yttrium fluoride (YF3) (Pm-3m) | r²SCAN (remark: without LO-TO splitting) | highest zone-center phonon: 429 cm-1 [lab value: YF3 (Pnma): highest zone-centre phonon = 514 cm⁻¹ (295 K, polarized Raman)]